r²SCAN0+D4 predicts that Li2N2S3O3 [C2, #5] (uniaxial [100] strain of +2%, laterally clamped) has a calculated band gap of 2.2 eV.

HSE06@PBE gives PbHgSeTe [P3m1, #156] (using the PbCdSeTe cell parameters) (remark: doubtful: the step to a band edge, which was taken from another method's bands, may not hold here) a calculated band gap of 0.2 eV.

DFT (PBE) predicts that KSnF3 [Pm-3m] has a calculated band gap of 1.6 eV.

DFT-LDA predicts that the niobium tungsten molybdenum sulfide NbWMo2S8 [Cm, #8] (uniaxial [010] strain of -2.4%) has a calculated band gap of 0.0 eV.

DFT (PBE) gives intermetallic Au5Bi [R32, #155] (uniaxial [1-100] strain of +1.6%, laterally clamped) a calculated band gap of 0.0 eV.

DFT (PBEsol) gives Ca3PSb [Pmm2, #25] a calculated band gap of 0.3 eV.

WC gives Ag2ClBr [R-3m] (-3% biaxial strain in the (0001) plane) a calculated band gap of 0.5 eV.

HSE06@PBE gives Hf4S7Se [P3m1, #156] ((0001) biaxial strain, ε∥ = -2.25%, ε⊥ = 0) a calculated band gap of 1.3 eV.

HSE06@PBE predicts that Ge2CO2 [I-4m2] has a calculated band gap of 2.7 eV.

DFT (PBE) predicts that TiO2 [C2/c] (on the lattice of GeO2) has a calculated band gap of 3.9 eV. Measurements on unstrained TiO2 (anatase, I41/amd) find a band gap of 3.2 eV.

HSE06@PBE predicts that the gallium aluminum arsenide GaAlAs2 [P3m1, #156] ((0001) in-plane biaxial strain of +1%) has a calculated band gap of 1.3 eV.

GW (G0W0 from PBE) predicts that Tl3SbTe3 [R3m, #160] has a calculated band gap of 1.0 eV.

DFT (PBE) predicts that rock-salt SrTe [Fm-3m, #225] (uniaxial [001] strain of +2.4%) has a calculated band gap of 1.8 eV. When unstrained SrTe (Fm-3m) is measured, the smallest direct gap is 3.6 eV (optical spectroscopy).

PBE0@PBE gives CdCl2 [Fm-3m] a calculated band gap of 3.6 eV. Measurements on CdCl2 (phase not stated) find a band gap of 6.7 eV (35 K, approximate, onset of interband transition above exciton peak, reflectance).

HSE06@PBE gives the gallium arsenide GaAs (uniaxial [111] strain of -1.5%) a calculated band gap of 0.8 eV. As measured, unstrained GaAs (zincblende, F-43m) has a band gap of 1.43 eV.

HSE06@PBE predicts that the indium gallium nitride InGa3N4 [Cm, #8] ((100) in-plane biaxial strain of -1%) has a calculated band gap of 2.0 eV. As measured, In0.25Ga0.75N (alloy, wurtzite, P63mc) has a band gap of 2.71 eV (film, spectroscopic ellipsometry).